DFT results

ordered Hg0.5Cd0.5Te (space group F-43m) by GGA-PBE → energy relative to the P-4m2 order -0.783 meV/atom
MnFeAs (space group P-62m) by WC → density of states within about 0.2 eV of the Fermi level 0.567 states/eV per atom, spin polarisation near the Fermi level -65.76 %, largest spin moment on one atom 2.856 μB; vs measured: MnFeAs (Cu2Sb type, P4/nmm): ordered moment 3.6 μB (for Mn, M(II) site, mainly Mn)
In3GaTeSe3 (space group Pm), -1.5% biaxial strain in the (001) plane by PBE0@PBE → computed smallest direct gap 1.852 eV
Ca3AlNbO7 (space group I4mm) by GGA-PBEsol → energy of formation -3.03 eV/atom
ordered Zr0.25Ti0.75O2 (space group Cmmm) by r²SCAN+rVV10 → computed smallest direct gap 2.462 eV
PbGeCTe, sheet, +2% biaxial strain in its plane by rSCAN → computed band gap 0.00 eV
3R-WS2 (space group R3m), +1.2% shear strain between [1-100] and [0001] by PET-OMAD-S+D3(BJ) (machine-learned potential) → energy relative to the unstrained cell 0.219 meV/atom, shear stress 0.372 GPa
LaB2 (space group I4/mmm), on the lattice of LaC2 by PET-OMat-S (machine-learned potential) → lowest optical phonon at the zone centre (negative if imaginary) -78.45 cm⁻¹
FeSbI (space group Pmn2_1) by PBEsol+U (remark: doubtful: the gap is so narrow that the bands may be inverted) → hole mass (harmonic mean over directions) 0.454 m_e
RuGa (space group P4/mmm), at 3 GPa by r²SCAN+rVV10 → density of states within about 0.2 eV of the Fermi level 0.867 states/eV per atom, mean Fermi velocity 4.900 10⁵ m/s
Cd2SeTe (space group P3m1), -1.5% biaxial strain in the (0001) plane by bond-order (force field) (remark: without LO-TO splitting) → top optical phonon 219 cm-1
BiSbSe3 (space group Pmc2_1) by MACE-MPA-0 (machine-learned potential) → volume 30.4 Å³/atom
PbBaZr2O6 (space group P4/mmm), +2% uniaxial strain along [100] by r²SCAN → energy relative to the unstrained cell 4.518 meV/atom, uniaxial stress, positive in tension 5.034 GPa
MoAs (space group I41md), -1% biaxial strain in the (001) plane by GGA-PBE → density of states within about 0.2 eV of the Fermi level 0.717 states/eV per atom, mean Fermi velocity 3.282 10⁵ m/s, energy relative to the unstrained cell 3.093 meV/atom, mean in-plane stress, positive in tension -3.026 GPa
CsRbSiBrI5 (space group Imm2), +2.4% biaxial strain in the (001) plane by r²SCAN → lattice constant a 8.263 Å, lattice constant b 8.315 Å, lattice constant c 10.98 Å, density 4.230 g/cm³, mean distance to the nearest neighbour 2.924 Å, shortest distance from Rb to its first shell of neighbours 4.010 Å
CaMg2N2 (space group P-3m1) by GGA-PBE → elastic constant C33 168.3 GPa, elastic constant C44 85.62 GPa, Poisson's ratio (Hill average) 0.209, longitudinal speed of sound in a polycrystal 8.291 km/s, transverse speed of sound in a polycrystal 5.027 km/s, elastic Debye temperature 696.4 K
Ca2OBr2 (space group Cmmm) by GGA-PBE → hole mass (harmonic mean over directions) 1.082 m_e
Ge7Si3 (space group R3m), -3% uniaxial strain along [11-20] by GGA-PBEsol → energy relative to the unstrained cell 8.887 meV/atom, uniaxial stress, positive in tension -4.337 GPa
YSc2In3N6 (space group C2/m), +1.6% uniaxial strain along [010], other dimensions held by GGA-PBEsol → mean distance to the nearest neighbour 2.261 Å, shortest distance from Y to its first shell of neighbours 2.353 Å, longest distance from Y to its first shell of neighbours 2.407 Å
δ-TiCu (space group P4/mmm) by GGA-PBEsol → density of states within about 0.2 eV of the Fermi level 1.242 states/eV per atom, mean Fermi velocity 3.833 10⁵ m/s
gray antimony (Sb) by MACE-MPA-0 (machine-learned potential) (remark: doubtful: it relaxed to a cell whose proportions differ from the given one's by over 8%) → highest zone-centre vibration of the computed cell 163.4 cm⁻¹
ZrNbCu2 (space group Amm2) by PET-OMat-S (machine-learned potential) → lowest optical phonon at the zone centre (negative if imaginary) 93.95 cm⁻¹
TiO2 (space group P3_221), -2.4% biaxial strain in the (11-20) plane by GFN1-xTB (tight binding) → volume 16.2 Å³/atom; vs measured: unstrained TiO2 (P42/mnm): volume 10.38 Å³/atom (diffraction)
ordered KCl0.5I0.5 (space group Amm2) by rev-vdW-DF2 → density 2.748 g/cm³, mean distance to the nearest neighbour 3.196 Å, lattice constant a 5.070 Å, lattice constant b 4.380 Å, lattice constant c 13.09 Å, mean distance from the K site to its first shell of neighbours 3.583 Å
GaAl2BN4 (space group P-6m2) by PBEsol+D3(BJ) (remark: doubtful: it includes the strain energy of another functional's geometry) → energy of formation -0.31 eV/atom
ordered MoS1.5Se0.5 (space group P2_1/m) by r²SCAN+D3(BJ) → shortest distance from Se to its first shell of neighbours 2.520 Å, longest distance from Se to its first shell of neighbours 2.522 Å
AgCuIn (space group P3m1) by RPBE (remark: doubtful) → mean Fermi velocity 10.63 10⁵ m/s
Ti3Pd3GeSi2 (space group P-62m), -3.6% biaxial strain in the (0001) plane by SCAN → density of states within about 0.2 eV of the Fermi level 0.555 states/eV per atom
LaBi3 (space group Pm-3m) by GGA-PBE (remark: doubtful) → mean Fermi velocity 8.117 10⁵ m/s
KCu2NbSe4 (space group Ama2) by PW91 (remark: doubtful) → hole mass (harmonic mean over directions) 0.917 m_e
KBiRu2O6 (space group Imm2), -4.5% uniaxial strain along [001] by GGA-PBEsol → density of states within about 0.2 eV of the Fermi level 0.568 states/eV per atom, spin polarisation near the Fermi level -10.37 %, largest spin moment on one atom 1.079 μB, energy relative to the unstrained cell 11.45 meV/atom, uniaxial stress, positive in tension -6.644 GPa
4H-ZnS (space group P6_3mc), +3% biaxial strain in the (0001) plane by GGA-PBE → mean electron mass 0.16 m_e; vs measured: unstrained ZnS (phase not stated): electron mass 0.28 m_e (at Γ)